{"formula": "trigonal ordered HfSe1.5Te0.5", "sg": "P3m1", "case": "uniaxially strained by -1.5% along [1-100]", "xc": "r²SCAN", "average DOS within approximately ±0.2 eV of the Fermi level [states/eV per atom]": 0.149}
{"formula": "tetragonal CuInTe2", "sg": "I-42d", "xc": "BEEF-vdW", "atomic volume [Å³ per atom]": 32.1, "lab value": "volume 29.33 Å³/atom (diffraction)"}
{"formula": "LiRuF6", "sg": "P312", "xc": "BLYP", "highest spin magnetic moment among all atomic sites [μB]": 2.056}
{"formula": "orthorhombic InGaAlSb3", "sg": "C2221", "xc": "PET-OMAD-S+D3(BJ) (machine-learned potential)", "atomic volume [Å³ per atom]": 29.5}
{"formula": "Ru", "case": "uniaxially strained by -2% along [1-100]", "xc": "MS-PBEl", "atomic volume [Å³ per atom]": 13.3, "lab value": "unstrained Ru (P63/mmc): volume 13.57 Å³/atom (diffraction)"}
{"formula": "cubic HfAuCuZn", "sg": "F-43m", "xc": "WC", "formation energy per atom [eV per atom]": -0.36}
{"formula": "monoclinic InAlBSb3", "sg": "Cm", "xc": "r²SCAN", "a-axis lattice constant [angstrom]": 7.332, "cell parameter along the b axis [angstrom]": 4.230, "c [angstrom]": 10.63, "volumetric mass density [g/cm3]": 5.217, "mean distance to the closest neighbouring atom [angstrom]": 2.521, "mean nearest-neighbour (NN) distance of indium for a coordination number of 4 [angstrom]": 2.756}
{"formula": "monoclinic Au2Al2S3Se", "sg": "C2", "case": "using the Ag2Al2S3Se cell parameters", "xc": "HSE", "calculated smallest direct gap [eV]": 3.123}
{"formula": "rhombohedral Hf3ZrN3", "sg": "R3m", "xc": "OFR2", "average DOS within approximately ±0.2 eV of the Fermi level [states/eV per atom]": 0.609}
{"formula": "monoclinic wolframite ScNbO4", "xc": "r²SCAN", "distance from oxygen to the closest atom in its first coordination shell [angstrom]": 1.882, "maximum distance from O to its first-shell neighbors [angstrom]": 2.195}
{"formula": "tetragonal Y5Ag", "sg": "P4/mmm", "xc": "vdW-DF3-opt1", "average DOS within approximately ±0.2 eV of the Fermi level [states/eV per atom]": 1.435}
{"formula": "monoclinic Ni2MnCu", "sg": "C2/c", "xc": "AM05", "remark": "not the ground state", "average DOS within approximately ±0.4 eV of the Fermi level [states/eV per atom]": 1.032, "spin polarisation in the vicinity of the Fermi level [%]": -17.15, "highest spin magnetic moment among all atomic sites [μB]": 3.253}
{"formula": "TaNbGe3As", "sg": "Cm", "xc": "r²SCAN", "frequency of the lowest Γ-point optical mode (negative values denote imaginary frequencies) [cm^-1]": 85.58}
{"formula": "tetragonal Au2In2BiSb", "sg": "P-4m2", "case": "(001) biaxial strain, ε = +2%", "xc": "GGA-PBEsol", "average DOS within approximately ±0.2 eV of the Fermi level [states/eV per atom]": 0.359, "E_strained − E_unstrained [meV per atom]": 6.265, "direction-averaged in-plane stress σip (positive for tension) [GPa]": 1.966}
{"formula": "orthorhombic Ga2SeTe2", "sg": "Imm2", "case": "at p = 8 GPa", "xc": "LDA", "atomic volume [Å³ per atom]": 24.1}
{"formula": "orthorhombic Ga2Al2As3P", "sg": "Fmm2", "xc": "r²SCAN", "remark": "without LO-TO splitting", "highest phonon wavenumber at q = 0 (without LO–TO splitting) [cm^-1]": 416}
{"formula": "Cs4Au2HCl", "sg": "P2/m", "xc": "HSE", "a-axis lattice constant [angstrom]": 8.668, "cell parameter along the b axis [angstrom]": 5.004, "c [angstrom]": 8.813, "volumetric mass density [g/cm3]": 4.421, "mean distance to the closest neighbouring atom [angstrom]": 3.484, "conventional-cell β [degrees]": 109.1}
{"formula": "rhombohedral TlAsF6", "sg": "R-3", "case": "(11-20) biaxial strain, ε = -1.5%", "xc": "r²SCAN", "E_strained − E_unstrained [meV per atom]": 0.976, "direction-averaged in-plane stress σip (positive for tension) [GPa]": -0.726}
{"formula": "hexagonal Ta2VC", "sg": "P63/mmc", "xc": "GGA-PBEsol", "remark": "without LO-TO splitting", "highest phonon wavenumber at q = 0 (without LO–TO splitting) [cm^-1]": 672}
{"formula": "rhombohedral GaAuBi2", "sg": "R3m", "xc": "r²SCAN", "remark": "without LO-TO splitting", "highest phonon wavenumber at q = 0 (without LO–TO splitting) [cm^-1]": 173}
{"formula": "tetragonal Cu2CaGeSe4", "sg": "I-42m", "xc": "B3PW91", "atomic volume [Å³ per atom]": 24.6}
{"formula": "kesterite Cu2ZnGeS4", "sg": "I-4", "case": "(100) biaxial strain, ε = +1%", "xc": "GGA-PBEsol", "calculated smallest direct gap [eV]": 0.577, "lab value": "unstrained Cu2ZnGeS4 (I-4): band gap 2.25 eV (single crystal, spectroscopic ellipsometry at room temperature)"}
{"formula": "trigonal Pb2Si", "sg": "P3m1", "xc": "WC", "formation energy per atom [eV per atom]": 0.43}
{"formula": "Ba2LuO3Cl", "sg": "P4/nmm", "xc": "LDA", "remark": "doubtful: it includes the strain energy of another functional's geometry", "formation energy per atom [eV per atom]": -3.33}